marcasite iron ditelluride in Pnnm by r2SCAN → average volume per atom 21.2 A^3/atom; vs experiment: volume = 21.44 Å³/atom (diffraction)
In4GaSb2P3 in Cm by PET-OMAD-S (machine-learned potential) → average volume per atom 27.5 A^3/atom